Computed values

Task: estimate the Boltzmann equation in the hybrid HSE06 result for AgCo4InSe8 (space group F-43m).
Answer: HSE06 BTE fraction of phonon thermal conductivity arising from intermode tunneling at 300 K 2.26 %, κph anisotropy ratio (max/min, 300 K, HSE06-BTE) 1.00, min. principal κL (300 K, BTE, HSE06) 8.43 W/(m·K), mean phonon Γ/ω (HSE06, 300 K) 0.9 % and directionally averaged HSE06 κL at 300 K 8.43 W/(m·K)

Q: What does r²SCAN give for Y4InN3 (space group P63/mmc)?
A: The incompressibility is 118 GPa.

Task: estimate the r2SCAN+rVV10, harmonic result for TlPm2I2 (space group R-3m).
Answer: lowest cell-doubling phonon frequency (r2SCAN, negative if imaginary) 12 cm-1, r2SCAN maximum zone-center phonon frequency without the nonanalytic correction 152 cm-1, lowest zone-centre optical mode frequency calculated with r2SCAN (negative if imaginary) 50 cm-1, r2SCAN phonon frequency averaged over all modes 88 cm-1, vibrational zero-point energy at the r²SCAN level 16.3 meV atom⁻¹ and r2SCAN ratio of the top to the bottom of the first phonon gap (1 if gapless) 1

Q: What does r²SCAN give for Pt5ZnAl2 (space group Cmmm)?
A: The spin polarization of the current (negative for minority spin) is 0.00 %, the minimum plasma energy ħω_p over all directions is 2.76 eV, the ωp (maximum over directions) is 3.58 eV, the ρ0λ is 33.4 10⁻¹⁶ Ω m², the minimum ρλ over the transport axes is 26.9 10⁻¹⁶ Ω m² and the ρλ figure of merit along the least favorable axis is 38.3 10⁻¹⁶ Ω m².

Task: estimate the r2SCANh result for WMo2O8 (space group P-3m1).
Answer: site magnetic moment (max.) 0.06 μB and net magnetization 0.02 T

Q: What does HSE give for calcium tin oxide (space group Pnma)?
A: The average volume per atom is 12.3 Å³/atom.
In the lab, CaSnO3 (Pnma) shows a volume of 12.42 Å³/atom (diffraction).

Q: What does r²SCAN give for La2SnTe (space group I41/amd) (temperature: 300)?
A: The four-phonon contribution to the total scattering rate of heat-carrying phonons at 300 K (r2SCAN) is 16.83 % and the phonon mean-free-path at a normalised accumulated thermal conductivity of 0.5 at 300 K (Peierls–Boltzmann equation, r²SCAN) is 54.1 nm.

Task: estimate the r²SCAN result for Hf2TiC3 (space group P-3m1).
Answer: r2SCAN electron-phonon resistivity at 300 K in the lowest-resistivity direction 13.38 μΩ-cm

Q: What does DD-r2SCANH give for MgSc2O4 (space group Pnma)?
A: The lowest direct band-to-band transition energy minus band gap in DD-r2SCANH is 0.00 eV.

Q: What does r2SCAN+U give for Ti2VO5 (space group Cmcm)?
A: The average volume per atom is 11.6 Å³/atom.

Task: estimate the r²SCAN result for a (110)-oriented surface of gallium vanadate (space group I-4) (remark: may be polar).
Answer: surface energy 0.86 J m⁻²

Task: estimate the Boltzmann equation in PET-MAD, on a structure that the potential relaxed and DFT didn't result for MgCdZn2Te4 (space group I-42m) (temperature: 300).
Answer: off-diagonal share of the lattice thermal conductivity at 300 K in an MLIP-based BTE calculation 0.93 %, τ_4ph⁻¹/τ_tot⁻¹ for heat-carrying phonons at T = 300 K (machine-learned potential, Boltzmann equation) 18.6 %, phonon mean-free-path at a normalised accumulated thermal conductivity of 0.5 at 300 K (Peierls–Boltzmann equation, ML interatomic potential) 176.8 nm, 300 K lattice thermal conductivity (LTC) along a from the Peierls–Boltzmann equation using a machine-learned potential 7.90 W/(m·K), MLIP-BTE κl ∥ b at 300 K 7.90 W/(m·K) and lattice thermal conductivity along the c axis at 300 K (BTE, MLIP) 7.04 W/(m·K)